Within DFT-r2SCAN, Ba<sub>3</sub>Li [Fm-3m] is found to have a density of states within about 0.4 eV of the Fermi energy of 1.400 states/eV per atom.
ordered Hf<sub>0.5</sub>Ti<sub>0.5</sub> [P4/mmm] was studied in DFT-PBEsol, where its density of states within about 0.4 eV of the Fermi energy equals 1.563 states/eV per atom, its highest Gamma-point phonon wavenumber of the calculated cell equals 195.8 cm-1 and its ΔH<sub>mix</sub> from the Fm-3m end members Hf and Ti equals 26.98 meV atom⁻¹.
Within DFT-PBEsol, rhombohedral Sb [R-3m] (remark: doubtful) is found to have a density of states within about 0.4 eV of the Fermi energy of 0.184 states/eV per atom.
MgAgSb [F-43m] was studied in DFT-PBEsol, where its density of states within about 0.4 eV of the Fermi energy equals 0.161 states/eV per atom, its polycrystalline shear modulus in the Voigt-Reuss-Hill approximation equals 19.59 GPa, its Hill-averaged Young's modulus equals 53.59 GPa, its elastic stiffness coefficient c<sub>11</sub> equals 79.41 GPa, its elastic stiffness coefficient c<sub>12</sub> equals 61.49 GPa and its elastic stiffness coefficient c<sub>44</sub> equals 32.83 GPa. In experiments on MgAgSb (I-4c2), the Young's modulus is 55 GPa (polycrystal, nanostructure, indentation).
CuRh [P4/mmm] was studied in DFT-PBEsol, where its density of states within about 0.4 eV of the Fermi energy equals 1.440 states/eV per atom, its polycrystalline shear modulus in the Voigt-Reuss-Hill approximation equals 65.21 GPa, its Hill-averaged Young's modulus equals 178.1 GPa, its highest Gamma-point phonon wavenumber of the calculated cell equals 267.8 cm-1, its ΔH<sub>mix</sub> from the Fm-3m end members Rh and Cu equals 163.5 meV atom⁻¹ and its VRH Poisson's ratio equals 0.365.
Within DFT-PBEsol, L10 PdPt is found to have a density of states within about 0.4 eV of the Fermi energy of 1.518 states/eV per atom and a highest Gamma-point phonon wavenumber of the calculated cell of 220.1 cm-1.
Within DFT-PBE, MoAu3 [Fm-3m] (remark: not the ground state; doubtful) is found to have a density of states within about 0.4 eV of the Fermi energy of 0.976 states/eV per atom and a near-E<sub>F</sub> spin polarization of 38.72 %.
Within AM05, Rb [Im-3m] is found to have a density of states within about 0.4 eV of the Fermi energy of 0.905 states/eV per atom.
Within DFT-PBE, body-centered cubic Mo is found to have a density of states within about 0.4 eV of the Fermi energy of 0.663 states/eV per atom, a Drude plasma energy ħω_p averaged over directions of 8.531 eV and a mean ρ<sub>0</sub> × λ over crystal directions of 6.105 10⁻¹⁶ Ω m². Experiment gives it a plasma energy of 5.78 eV (from infrared Drude fit, optical). Experiment gives Mo (Im-3m) a product of resistivity and mean free path of 7.7 10⁻¹⁶ Ω m² (film, 295 K, by Fuchs' model, Fuchs-Sondheimer fit of resistivity against thickness).
ScPbSe<sub>2</sub> [P4/mmm] was studied in DFT-PBEsol, where its density of states within about 0.4 eV of the Fermi energy equals 0.607 states/eV per atom, its highest Gamma-point phonon wavenumber of the calculated cell equals 162.1 cm-1 and its energy relative to the composition-weighted average of ScSe and PbSe in their Fm-3m forms equals 211.5 meV atom⁻¹.
bcc Ta was studied in DFT-PBEsol, where its density of states within about 0.4 eV of the Fermi energy equals 1.273 states/eV per atom, its Drude plasma energy ħω_p averaged over directions equals 9.101 eV and its mean ρ<sub>0</sub> × λ over crystal directions equals 4.124 10⁻¹⁶ Ω m². Measurements on Ta (Im-3m) find a plasma energy of 6.2 eV.
orthorhombic OsB<sub>2</sub> was studied in r2SCAN+rVV10, where its density of states within about 0.4 eV of the Fermi energy equals 0.199 states/eV per atom.
Within DFT (LDA), rock-salt ZrC is found to have a density of states within about 0.4 eV of the Fermi energy of 0.158 states/eV per atom.
Within DFT-PBE, HfTaB<sub>4</sub> [Pmmm] is found to have a density of states within about 0.4 eV of the Fermi energy of 0.238 states/eV per atom and an energy relative to the composition-weighted average of HfB<sub>2</sub> and TaB<sub>2</sub> in their P6/mmm forms of -5.104 meV atom⁻¹.
Sc<sub>2</sub>TiB<sub>6</sub> [R-3m] was studied in DFT-PBE, where its density of states within about 0.4 eV of the Fermi energy equals 0.277 states/eV per atom and its energy relative to the composition-weighted average of TiB<sub>2</sub> and ScB<sub>2</sub> in their P6/mmm forms equals 16.54 meV atom⁻¹.
Within DFT (LDA), HfFeSi [Pnma] (on the lattice of HfPdSi) is found to have a density of states within about 0.4 eV of the Fermi energy of 0.896 states/eV per atom.
Within WC, MoAl<sub>5</sub> [P6<sub>3</sub>22] is found to have a density of states within about 0.4 eV of the Fermi energy of 0.201 states/eV per atom.
cubic ScN was studied in DFT-PBE, where its density of states within about 0.4 eV of the Fermi energy equals 0.036 states/eV per atom.
rock-salt NbC [Fm-3m] was studied in DFT-PBEsol, where its density of states within about 0.4 eV of the Fermi energy equals 0.360 states/eV per atom, its Drude plasma energy ħω_p averaged over directions equals 7.586 eV and its mean ρ<sub>0</sub> × λ over crystal directions equals 7.062 10⁻¹⁶ Ω m².
Within DFT-PBEsol, face-centered cubic Pb is found to have a density of states within about 0.4 eV of the Fermi energy of 0.484 states/eV per atom, a polycrystalline shear modulus in the Voigt-Reuss-Hill approximation of 12.13 GPa, a Hill-averaged Young's modulus of 33.48 GPa, an elastic stiffness coefficient c<sub>11</sub> of 54.67 GPa, an elastic stiffness coefficient c<sub>12</sub> of 42.77 GPa and an elastic stiffness coefficient c<sub>44</sub> of 19.45 GPa. In experiments on it, the shear modulus is 5.5 GPa (typical value), the Young's modulus is 16 GPa (thin rod), the C11 is 49.5 GPa (at room temperature, on a single crystal), the C12 is 42.31 GPa (fcc, single crystal, 296 K, adiabatic) and the C44 is 14.98 GPa (fcc, single crystal, 296 K).
Within DFT (LDA), Nb<sub>6</sub>SnSb [Pm-3] (remark: doubtful) is found to have a density of states within about 0.4 eV of the Fermi energy of 0.819 states/eV per atom.
rock-salt LuS was studied in DFT-PBEsol, where its density of states within about 0.4 eV of the Fermi energy equals 0.377 states/eV per atom.
Al [Fmmm] was studied in DFT-PBE, where its density of states within about 0.4 eV of the Fermi energy equals 0.388 states/eV per atom.
Within DFT-PBEsol, bcc Au is found to have a density of states within about 0.4 eV of the Fermi energy of 0.278 states/eV per atom, an elastic stiffness coefficient c<sub>11</sub> of 166.5 GPa, an elastic stiffness coefficient c<sub>12</sub> of 176.6 GPa, an elastic stiffness coefficient c<sub>44</sub> of 71.42 GPa and a highest Gamma-point phonon wavenumber of the calculated cell of 138.4 cm-1.